Computed values

epsilon-indium monoselenide [P6̄m2, no. 187], +1.2% uniaxial strain parallel to [112̄0] / HSE06+D3 / computed min. direct gap 1.127 eV / strain energy Es 0.778 meV/atom / uniaxial stress σ (positive in tension) 0.699 GPa; vs measured: unstrained InSe (P-6m2): band gap 1.31 eV (4 K, near-band-edge photoluminescence peak)